Computed values

SnMoSeTe3 in P-6m2; r2SCAN+rVV10; D(E) averaged from about 0.4 eV below to about 0.4 eV above E_F: 0.301 states/eV per atom
La2RhPdB2N2 in C222; r2SCAN+D3(BJ)-ATM; D(E) averaged from about 0.4 eV below to about 0.4 eV above E_F: 0.297 states/eV per atom; energy relative to the P4̄m2 ordering: -5.707 meV atom⁻¹
C₂₀H₂₀F₆O₄PS₁₂ in P1̄, uniaxially strained by +1.5% along [010], zero transverse strain; HSE06+D3(BJ); D(E) averaged from about 0.4 eV below to about 0.4 eV above E_F: 0.059 states/eV per atom
Ti8C2N3 in C2/m; GGA-PBEsol; D(E) averaged from about 0.4 eV below to about 0.4 eV above E_F: 0.500 states/eV per atom
CoNi12Cu3 in P4/mmm; LDA; D(E) averaged from about 0.4 eV below to about 0.4 eV above E_F: 1.495 states/eV per atom; spin polarization P close to the Fermi level: -47.40 %; maximum local spin moment: 1.657 μB
W₂Nb₂CN₂ in P1; HSEsol; D(E) averaged from about 0.4 eV below to about 0.4 eV above E_F: 0.237 states/eV per atom
C₆H₁₂AgN₂O₈ in P1̄; rVV10; D(E) averaged from about 0.4 eV below to about 0.4 eV above E_F: 0.097 states/eV per atom; G_VRH: 7.32 GPa; Young's modulus (Voigt–Reuss–Hill average): 19.51 GPa; Voigt-Reuss-Hill Poisson ratio ν_VRH: 0.333
NbVO₄ in C2/c; GGA-PBEsol; D(E) averaged from about 0.4 eV below to about 0.4 eV above E_F: 0.480 states/eV per atom; spin polarization P close to the Fermi level: 67.09 %; maximum local spin moment: 1.547 μB; structural energy difference relative to the P4̄21m form: 70.83 meV atom⁻¹
AuSr₈N₄ in R3̄m; LDA; D(E) averaged from about 0.4 eV below to about 0.4 eV above E_F: 0.247 states/eV per atom
AlCu₄ in P2₁3, biaxially strained by +2% in the (001) plane; r²SCAN (remark: doubtful); D(E) averaged from about 0.4 eV below to about 0.4 eV above E_F: 0.277 states/eV per atom; strain energy per atom: 4.855 meV atom⁻¹
Co₂PtCuO₄ in P2/c, under 2 GPa pressure; GGA-PBEsol (remark: doubtful: two programs disagree under PBEsol); D(E) averaged from about 0.4 eV below to about 0.4 eV above E_F: 0.542 states/eV per atom
CuCoC4N4Se4 in I-4; LDA; D(E) averaged from about 0.4 eV below to about 0.4 eV above E_F: 0.420 states/eV per atom; spin polarization P close to the Fermi level: -38.91 %; maximum local spin moment: 2.482 μB
GaHf₄O₈ in F4̄3m; HSE06; D(E) averaged from about 0.4 eV below to about 0.4 eV above E_F: 0.205 states/eV per atom
ZnMgCu₇Ca₃ in R3m; GGA-PBEsol; D(E) averaged from about 0.4 eV below to about 0.4 eV above E_F: 0.481 states/eV per atom
CdGeAs₂ in Amm2, using the CdSiAs₂ cell parameters; SG4; D(E) averaged from about 0.4 eV below to about 0.4 eV above E_F: 0.266 states/eV per atom
C8H6As2O2Te4 in P-1, at 1.5 GPa; rVV10; D(E) averaged from about 0.4 eV below to about 0.4 eV above E_F: 0.146 states/eV per atom
Ti2Co3NiAl10 in Amm2, +1.6% uniaxial strain along [010]; r2SCAN+rVV10; D(E) averaged from about 0.4 eV below to about 0.4 eV above E_F: 0.433 states/eV per atom
BiPd₁₂Mn₂Sb in I4/mmm, NM calculation; WC; D(E) averaged from about 0.4 eV below to about 0.4 eV above E_F: 1.502 states/eV per atom
V5Te8 in C2/m; LDA; D(E) averaged from about 0.4 eV below to about 0.4 eV above E_F: 0.823 states/eV per atom; spin polarization P close to the Fermi level: 31.04 %; maximum local spin moment: 1.715 μB
Ta6W5Co in Immm; HISS; D(E) averaged from about 0.4 eV below to about 0.4 eV above E_F: 0.459 states/eV per atom
NbC in Immm, using the NbB cell parameters; GGA-PBEsol; D(E) averaged from about 0.4 eV below to about 0.4 eV above E_F: 0.395 states/eV per atom; G_VRH: 209.8 GPa; Young's modulus (Voigt–Reuss–Hill average): 506.9 GPa; Voigt-Reuss-Hill Poisson ratio ν_VRH: 0.208; v_L (polycrystal): 8.572 km/s; transverse acoustic velocity v_T in polycrystalline form: 5.202 km/s; vs expt.: unstrained NbC (Fm-3m): Young's modulus 429 GPa (polycrystal, 300 K, nanoindentation); unstrained NbC (cubic, Fm-3m): shear modulus 200 GPa (293 K); unstrained NbC (fcc, Fm-3m): Poisson's ratio 0.21
AlAg₃F₈ in C222, ε_[100] = -1%, uniaxial; r2SCAN-L; D(E) averaged from about 0.4 eV below to about 0.4 eV above E_F: 0.520 states/eV per atom
AgGaSe2 in Pmn21; MS1; D(E) averaged from about 0.4 eV below to about 0.4 eV above E_F: 0.062 states/eV per atom
Mo₃Cr₃Si₂ in R3̄, ε_[11̄00] = +1%, uniaxial; r²SCAN; D(E) averaged from about 0.4 eV below to about 0.4 eV above E_F: 0.596 states/eV per atom; strain energy per atom: 1.355 meV atom⁻¹; uniaxial normal stress (compression negative): 3.384 GPa